Simulation summary

We ran PET-MAD-S 1.6 (machine-learned potential) on ordered Ta₀.₄Nb₀.₆C (R3̄m, rhombohedral) and found that its bulk modulus is 236 GPa.
We ran r²SCAN on IrO₂ (iridium dioxide) (P4₂/mnm, tetragonal) (-1% isotropic strain within the (110) plane) and found that its density of states within about 0.2 eV of the Fermi level is 0.479 states/eV per atom, its energy relative to the unstrained cell is 5.286 meV/atom and its mean in-plane stress, positive in tension is -7.657 GPa.
When wurtzite gallium(III) arsenide (P6₃mc, hexagonal) is calculated with SCAN, the shear modulus (Hill average) is 46.61 GPa, the Young's modulus (Hill average) is 115.9 GPa, the elastic constant C11 is 143.3 GPa, the elastic constant C12 is 48.66 GPa and the elastic constant C13 is 31.59 GPa. When GaAs (F-43m) is measured, the shear modulus is 46.6 GPa and the Young's modulus is 119 GPa (single crystal).
We ran PET-OMat-S+D3(BJ) (machine-learned potential) on rutile germanium oxide (applied [100]–[001] shear of +4.5%) and found that its energy relative to the unstrained cell is 8.412 meV/atom and its shear stress is 6.152 GPa.
We ran PBEsol on a two-dimensional (2D) nanosheet of S2 Ta1 Te2 Zr1 and found that its work function is 4.73 eV.
When O4 Ti1 W1 (Pmn2₁, orthorhombic) (biaxially strained by +2% in the (001) plane, cell otherwise fixed) is calculated with PBEsol, the density of states within about 0.4 eV of the Fermi level is 0.449 states/eV per atom, the energy relative to the unstrained cell is 12.91 meV/atom and the mean in-plane stress, positive in tension is 9.752 GPa.
When ordered Hf₀.₅Zr₀.₅Br₂Cl₂ (P2, monoclinic) is calculated with GLLB-SC (remark: doubtful), the hole mass (harmonic mean over directions) is 1.742 m_e.
When ordered Cs₀.₅Li₀.₅TaO₃ (Amm2, orthorhombic) (in the RbLiTa₂O₆ lattice) is calculated with HSE06@PBE, the calculated band gap is 4.27 eV.
When ZrC (zirconium monocarbide) (R3m, rhombohedral) is calculated with rev-vdW-DF2, the calculated band gap is 0.00 eV.
We ran PBE on rhombohedral GaLaO₃ (R3̄c, rhombohedral) and found that its density is 7.006 g/cm³, its mean distance to the nearest neighbour is 2.086 Å, its lattice constant a is 5.595 Å, its lattice constant c is 13.46 Å and its mean distance from the La site to its 3 nearest neighbours is 2.412 Å. In the lab, it shows a = 5.543, c = 13.437 Å (trigonal). In the lab, GaLaO3 (perovskite, Pnma) shows a density of 7.208 g/cm³ (from unit-cell volume).
When Hf2 Mn4 V1 W1 (R3̄m, rhombohedral) (in the Ti₂VWMn₄ lattice) is calculated with LDA, the calculated band gap is 0.00 eV.
We ran rev-vdW-DF2 on ordered PtPdGe₀.₅Si₁.₅ (Pm, monoclinic) (-1.6% isotropic strain within the (001) plane) and found that its density of states within about 0.2 eV of the Fermi level is 0.291 states/eV per atom.